crystal	space group	case	method	remark	result	experiment
Fe8Co2Ge	C2/m	-	r²SCAN	-	formation energy -0.07 eV per atom	-
Th$_{2}$AsON	P3m1	V$_\text{N}^{0}$	r²SCAN	-	change in total supercell magnetisation on introducing a vacancy 0.00 μ_B	-
TaNiB$_{2}$(001) surface	Pnma	-	RPA, on RPBE's structures	-	E$_{ads}$^RPA(CO) -1.41 eV	-
MoPt2-type VNi$_{2}$(013) surface	-	no spin	r²SCAN+rVV10	-	electron work function 4.95 eV	-
hexagonal NdAu2Sn	P63/mmc, hexagonal	-	r²SCAN	-	degree of elongation of the equilibrium particle shape 1; equilibrium crystal shape (ECS) flatness 1.01; weighted surface energy of the Wulff shape 0.97 J m⁻²; energy of formation for a particle 5 nanometres in size -0.581 eV per atom; sphericity Ψ of the equilibrium particle shape 0.96; relative area of the {0001} form in the equilibrium morphology 2.8 %	-
Sc$_{3}$PtZn$_{2}$	P-3m1	-	r²SCAN	-	volume per atom 18.1 Å3/atom	-
TiSe5	Cmcm	-	rev-vdW-DF2	-	crystal density 5.05 g cm⁻³; E$_{compound}$ − E$_{competing}$ phases -11 meV per atom; Fermi-level density of states 0.01 per eV per atom	-
Li$_{2}$Pb$_{2}$S$_{3}$	R-3m	-	HSE06	-	computed VBM–CBM gap 1.74 eV	-
BaGe (barium monogermanide)	Cmcm	-	r²SCAN	-	volume per atom 33.1 Å3/atom	volume = 32.45 Å³/atom (diffraction)
Y$_{3}$Ge$_{6}$N$_{11}$	P4bm	-	HSE06	-	computed E$_{g}$^dir 4.20 eV; computed band gap with SOC 4.07 eV	-
Li$_{2}$Pd$_{5}$Te	I4/mmm	-	r²SCAN	-	formation energy -0.45 eV per atom	-
Al31NbO48	R3	-	r²SCAN	the magnetic order is undecided	net magnetization 0.03 μB/atom	-
Fe2Ni	Cmcm	-	r²SCAN	-	crystal density 8.15 g cm⁻³; E$_{compound}$ − E$_{competing}$ phases 37 meV per atom; atomisation energy per atom 4.70 eV per atom; Fermi-level density of states 0.41 per eV per atom	-
ScAl2	Cmmm	-	r²SCAN	-	minimum swap energy ΔE$_{swap}$ over pairs of unlike atoms 1.61 eV	-
ilmenite-type zinc metatitanate	-	H$_\text{i}$	derived from HSE06, and from the study of a defect (r²SCAN, against HSE06's band edges)	-	formation energy of H⁺ with the Fermi level at the H donor level 2.04 eV	-
Y3Ni6Cu2	Im-3m	-	r²SCAN	-	modulus of rigidity (G) 55 GPa; E-modulus 143 GPa	-
BaSc2S4	Pnma	-	r²SCAN	-	net magnetization 0.00 μB/atom	-
Sr$_{2}$V$_{3}$O$_{9}$(010) surface	Cc	-	r²SCAN+U	-	H$_{2}$O adsorption energy at a metal or metalloid cation site -1.01 eV; CO adsorption energy at a metal or metalloid cation site -0.35 eV; relative energy of adsorption ΔE$_{ad}$(CO) − ΔE$_{ad}$(H$_{2}$O) at a surface metal or metalloid ion 0.66 eV	-
Sc$_{4}$ZrN$_{5}$	Immm	-	r²SCAN	-	degree of elongation of the equilibrium particle shape 1; equilibrium crystal shape (ECS) flatness 1; weighted surface energy of the Wulff shape 1.434 J m⁻²; energy of formation for a particle 5 nanometres in size -2.015 eV per atom; sphericity Ψ of the equilibrium particle shape 0.81	-
LaPd$_{6}$Cu$_{6}$(100) surface	Immm	-	r²SCAN	-	electron work function 4.25 eV	-
Bi$_{2}$O$_{2}$(SO$_{4}$)	C2/c	-	r²SCAN	-	computed E$_{g}$^dir 3.58 eV	-
Sc$_{4}$AgIn$_{3}$	Im-3m	-	r²SCAN	-	average energy of a set of vacancies 1.06 eV	-
HgZn4S5	R3m	-	r²SCAN+rVV10	-	separation ΔE between the top valence band and the next lower band at the hole band edge 0.00 eV; closest approach in energy of the top valence band to the next lower band around the VBM 0.00 eV; splitting between the spin-up and spin-down valence band maxima 0.00 eV	-
GeS$_{2}$ (germanium disulfide)	R-3m	no spin	HSE06+D3	-	computed VBM–CBM gap 1.12 eV	GeS2 (phase not stated): band gap = 3.4 eV